Calculated properties

We ran LAK on Si4 Ta1 Zr1 [P2] (remark: doubtful: it includes the strain energy of another functional's geometry) and found that its ΔEf is -0.37 eV/atom.
When Cr3 Fe1 Ta1 W1 [P-3m1] is calculated with PBE, the maximum spin magnetic moment on a single atom is 1.040 Bohr magnetons.
When Cd1 Hg1 S1 Se1 [P3m1] is calculated with PET-OMAD-S (machine-learned potential), the ΔEf is -0.39 eV/atom.
We ran HSEsol on Ga1 In3 Se2 Te2 [P3m1] (remark: doubtful: the step to a band edge, which was taken from another method's bands, may not hold here) and found that its calculated direct gap Eg,dir is 0.250 eV.
We ran PBE0 on Li2 O6 Te1 Zr1 [R3] (+1.6% biaxial (0001) strain at constant perpendicular cell length) and found that its calculated direct gap Eg,dir is 5.476 eV.
When ordered AlSe₀.₅S₀.₅ [R3m] is calculated with SCAN (remark: doubtful: it includes the strain energy of another functional's geometry), the ΔEf is -0.92 eV/atom.
When MgZnTe2 [P3m1] is calculated with HSE06, the calculated VBM–CBM gap is 2.25 eV.
When In2PAs [P-4m2] is calculated with PET-OMat-S (machine-learned potential) (remark: without LO-TO splitting), the ω_max(Γ) is 282 1/cm.
We ran PW91 on bismuth scandium oxide [P4mm] (remark: doubtful: it includes the strain energy of another functional's geometry) and found that its ΔEf is -2.43 eV/atom.
We ran PBEsol on Mo1 Si4 Ti1 [Amm2] (-1.2% biaxial strain parallel to (100)) and found that its density of states within about 0.2 eV of the Fermi energy is 0.648 states/eV per atom, its energy relative to the unstrained structure is 1.261 meV atom⁻¹ and its mean in-plane stress (negative in compression) is -0.685 GPa.
We ran PW91 on cobalt monoarsenide [P6₃/mmc] and found that its density of states within about 0.2 eV of the Fermi energy is 0.730 states/eV per atom.
We ran PET-OMat-S (machine-learned potential) on CGeSi10 [Cm] and found that its ΔEf is 0.15 eV/atom.
When elemental silicon clathrate VIII (uniaxial [001] strain of +3.6%, laterally clamped) is calculated with SevenNet-l3i5 (machine-learned potential), the energy relative to the unstrained structure is 11.01 meV atom⁻¹ and the uniaxial stress (tension positive) is 4.243 GPa.
When Co1 Cu1 Ni2 [P4mm] (-2% biaxial strain parallel to (001)) is calculated with EAM (force field), the energy relative to the unstrained structure is 5.957 meV atom⁻¹ and the mean in-plane stress (negative in compression) is -4.468 GPa.
When lead zirconate titanate 50/50 [R3m] (+1.6% biaxial strain parallel to (0001)) is calculated with CHGNet 0.3.0 (machine-learned potential), the energy relative to the unstrained structure is 4.463 meV atom⁻¹ and the mean in-plane stress (negative in compression) is 3.143 GPa.
We ran PET-MAD-S 1.6 (machine-learned potential) on C2 N3 Nb3 Ta2 [Amm2] and found that its lowest q = 0 optical phonon frequency ν_opt (minus sign if imaginary) is 77.18 1/cm.
When B1 Ga1 P2 [R3m] is calculated with WC (remark: doubtful: the gap is so narrow that the bands may be inverted), the direction-averaged hole mass mh (harmonic mean) is 0.258 m0.
When Cr1 Mn1 Te2 [Pmma] (Pmc2₁ symmetry before relaxation) is calculated with r2SCAN (remark: doubtful: it relaxed to a cell whose proportions differ from the given one's by over 8%), the ΔEf is -0.43 eV/atom.
We ran PBE on CsCl-type LiAg [Pm-3m] and found that its ΔEf is -0.21 eV/atom.
When 8H-carborundum [P6₃mc] is calculated with LDA, the calculated VBM–CBM gap is 1.72 eV. Measurements on it find a band gap of 2.86 eV (8H, indirect, exciton gap).
We ran PBEsol on InAlAsSb [Pmm2] and found that its transverse sound velocity vt of the polycrystalline aggregate is 2.355 km/s and its ΘD (elastic) is 256.0 K.
We ran PBEsol on Ru2 Si1 [P-62m] and found that its ΔEf is -0.33 eV/atom.
When Ca3 O4 Zn1 [P4/mmm] is calculated with PBEsol, the average volume per atom is 12.6 Å³/atom.
We ran PBE on cubic zinc monosulfide (-2.4% biaxial strain parallel to (001)) and found that its average volume per atom is 19.8 Å³/atom. Measurements on unstrained ZnS (F-43m) find a volume of 19.84 Å³/atom (diffraction).
When Mg1 Os1 P2 [R3m] is calculated with SevenNet-l3i5 (machine-learned potential), the ΔEf is -0.09 eV/atom.
We ran PET-OMat-S (machine-learned potential) on Nb3 O8 W1 [C2/m] (-2.25% biaxial strain parallel to (001)) and found that its average volume per atom is 12.1 Å³/atom.
We ran RPBE on Sn1 Ti1 Zn1 [P6₃/mmc] and found that its calculated VBM–CBM gap is 0.00 eV.
When MgAl2O4 [I4/mmm] is calculated with PBEsol, the ΔEf is -2.00 eV/atom. Measurements on MgAl2O4 (Fd-3m) find a formation enthalpy of -2299.1 kJ/mol (298.15 K, oxide melt solution calorimetry).
When RbAuSe [Cmcm] is calculated with PBE, the direction-averaged hole mass mh (harmonic mean) is 0.863 m0.
When Cd1 S2 Se2 Zn3 [Cmm2] (+1.6% biaxial strain parallel to (100)) is calculated with PBEsol, the calculated direct gap Eg,dir is 1.034 eV.
When dilithium sulfide [Pn-3m] is calculated with WC, the direction-averaged hole mass mh (harmonic mean) is 2.788 m0.
When ordered InP₀.₅Sb₀.₅ [R3m] (at 8 GPa) is calculated with r2SCAN, the lowest q = 0 optical phonon frequency ν_opt (minus sign if imaginary) is 25.30 1/cm.